Q: What does r²SCAN+rVV10 with HSE06 band edges give for a Fm3̄m GeTe(100)/F4̄3m ZnS(110) junction?
A: The valence offset (film less substrate) is 1.89 eV and the conduction offset (film less substrate) is -1.23 eV.

Q: What does r²SCAN+rVV10 with HSE06 band edges give for a Fm3̄m RbCl(110)/P2₁/c Pb₂O₃(100) junction?
A: The valence offset (film less substrate) is -1.35 eV and the conduction offset (film less substrate) is 2.96 eV.

Q: What does r²SCAN+rVV10 give for P63/mmc Co(0001) on Im-3m W(111)?
A: The work of separation is 5.34 J/m², the shortest distance across is 2.60 Å and the contact potential is 0.516 eV.

Q: What does HSE06 with r²SCAN's spin-orbit shift give for a bilayer with HfS₂ on top of GaS?
A: The theoretical lower sheet's gap is 3.30 eV and the theoretical upper sheet's gap is 2.01 eV.

Q: What does r²SCAN+rVV10 give for Pmn2₁ Cu₂ZnSiS₄(110) covered by P6̄m2 MoP(101̄0) (remark: this method failed a lab check: work of separation)?
A: The work of separation is 0.701 J/m².

Q: What does r²SCAN+rVV10 give for I4/mmm Ba₂ZrS₄(001) covered by Pnma NdBO₃(101)?
A: The work of separation is 1.22 J/m², the shortest distance across is 2.68 Å and the interface dipole is 0.0866 eV.

Q: What does r²SCAN+rVV10 give for Pm3̄n Nb₃Pt(111) covered by R3̄m MoB₂(011̄2)?
A: The work of separation is 5.11 J/m², the shortest distance across is 2.28 Å and the contact potential is 0.402 eV.

Q: What does r²SCAN+rVV10 give for Mo0.75W0.25S2 on PtS2?
A: The binding energy is 16.1 meV/Å², the spacing is 3.39 Å and the interface dipole is -0.00560 eV.

Q: What does r²SCAN+rVV10 with HSE06 band edges give for a Fd3̄m ZnAl₂S₄(100)/R3̄m B(011̄2) junction, fit 2?
A: The valence offset (film less substrate) is -1.46 eV and the conduction offset (film less substrate) is -0.0974 eV.

In experiments on LaCuOSe (P4/nmm), the band gap is 2.8 eV (powder, diffuse reflectance absorption edge).
Q: What does DD-r²SCANH with spin-orbit coupling give for LaCuOSe [P4/nmm]?
A: The theoretical band gap is 2.80 eV.

Q: What does r²SCAN with hybrid band edges give for amorphous Al0.5Y0.5O1.29N0.14 on 4H-SiC (remark: a learned potential made the glass)?
A: The hole barrier is 1.79 eV.

Task: estimate the r²SCAN+rVV10 result for Pna2₁ CdP₂(110) covered by P4/mmm PdHg(101) (remark: this method failed a lab check: work of separation).
Answer: work of separation 1.21 J/m²

Q: What does r²SCAN+rVV10 give for Fm3̄m HfO₂(111) covered by P4₂/nmc ZrO₂(101)?
A: The work of separation is 2.74 J/m², the shortest distance across is 2.08 Å and the interface dipole is -0.175 eV.

Q: What does r²SCAN+rVV10 give for Pnma YCuS₂(001) covered by Fm3̄m Co₂FeAl(111)?
A: The shortest distance across is 2.25 Å and the interface dipole is -0.766 eV.

Task: estimate the r²SCAN+rVV10 result for Pbcn BiVO₄(010) covered by Fd3̄m Si(110).
Answer: work of separation 1.68 J/m², shortest distance across 1.67 Å and interface dipole -0.120 eV

Q: What does a dielectric-dependent hybrid + SOC give for the interface of β-AlIn₀.₂₅Ga₀.₇₅O₃ with β-Ga₂O₃ on β-AlIn₀.₂₅Ga₀.₇₅O₃(010) (remark: this method failed a lab check: barrier for holes)?
A: The hole barrier from the first layer into the second is -0.0606 eV.

Task: estimate the r²SCAN+rVV10 result for Fm3̄m TaN(100) covered by P6̄m2 NbN(101̄0), fit 2.
Answer: work of separation 2.92 J/m², shortest distance across 2.02 Å and contact potential 2.38 eV

Task: estimate the r²SCAN+rVV10 result for I4/mmm MoSi2(101) on R-3m CaCN2(01-12) (remark: this method failed a lab check: work of separation).
Answer: work of separation 0.787 J/m²

Task: estimate the r²SCAN+rVV10 result for Fm-3m Pd(100) on P-6m2 TaN(10-10).
Answer: work of separation 2.61 J/m², shortest distance across 2.04 Å and contact potential -0.249 eV

Task: estimate the r²SCAN+rVV10 result for C2/c GdNbO₄(010) covered by Pm3̄m NiAl(110), fit 2 (remark: this method failed a lab check: work of separation).
Answer: work of separation 0.730 J/m²

Task: estimate the r²SCAN+rVV10 result for P3̄m1 SrZn₂As₂(101̄1) covered by P6₃/mmc La(0001), fit 3 (remark: this method failed a lab check: work of separation).
Answer: work of separation 1.24 J/m²

Task: estimate the r²SCAN+rVV10 with HSE06 band edges result for a P6/mmm YbSi₂(112̄0)/R3̄m Bi₂Se₃(0001) Schottky contact (remark: this method failed a lab check: a barrier's change between two metals on one substrate).
Answer: hole barrier 1.22 eV

Q: What does r²SCAN+rVV10 give for F4̄3m ZnSe(100) covered by I4̄ Hg₂GeSe₄(001)?
A: The work of separation is 0.850 J/m², the shortest distance across is 2.49 Å and the interface dipole is -0.687 eV.

Q: What does r²SCAN+rVV10 with HSE06 band edges give for Fm-3m Pt(111) on C2/c Nb2O5(100) (remark: this method failed a lab check: a barrier's change between two metals on one substrate)?
A: The electron barrier is 0.814 eV and the hole barrier is 3.29 eV.

Q: What does r²SCAN+rVV10 give for F4̄3m GaSb(100) covered by I4/mmm Sr₂ZnN₂(001)?
A: The work of separation is 1.07 J/m², the shortest distance across is 1.90 Å and the interface dipole is -2.90 eV.

Q: What does r²SCAN+rVV10 give for Fm3̄m Ir(100) covered by I4₁/amd YSi₂(001), fit 2?
A: The work of separation is 6.51 J/m², the shortest distance across is 2.32 Å and the contact potential is -1.16 eV.

Task: estimate the r²SCAN+rVV10 result for Fm3̄m Au(111) covered by P6₃/mcm Hf₅Al₃N(0001).
Answer: work of separation 3.67 J/m², shortest distance across 2.53 Å and contact potential -2.10 eV

Q: What does r²SCAN+rVV10 give for monolayer PdSe2 on HfN(100) (remark: the sheet didn't stay whole)?
A: The unrelaxed work of separation is 3.94 J/m², the spacing is 2.62 Å, the work function of the contact is 2.25 eV and the change of vacuum level on adding the sheet is 2.86 eV.

Q: What does r²SCAN+rVV10 with HSE06 band edges give for an I4/mmm Ca₂ZnN₂(001)/P4₂/mmc PtS(101) junction?
A: The valence offset (film less substrate) is 0.724 eV and the conduction offset (film less substrate) is 0.756 eV.

Q: What does r²SCAN+rVV10 give for Pm3̄m YPd₃(110) covered by I4/mmm In(101), fit 3?
A: The work of separation is 2.88 J/m², the shortest distance across is 2.65 Å and the contact potential is -0.490 eV.

Q: What does HSE06 + SOC give for the interface of InGaAs (62.5% In) with In₀.₆₂₅Al₀.₃₇₅As₀.₁₈₇₅P₀.₈₁₂₅ on In₀.₆₂₅Al₀.₃₇₅As(001)?
A: The electron barrier from the first layer into the second is 0.794 eV, the hole barrier from the first layer into the second is 0.390 eV, the theoretical first layer's gap is 0.514 eV and the theoretical second layer's gap is 1.70 eV.

Task: estimate the r²SCAN+rVV10 with HSE06 band edges result for Cmc21 Ge2ON2(010) on R-3c GaF3(01-12).
Answer: valence offset (film less substrate) 3.28 eV and conduction offset (film less substrate) -0.0210 eV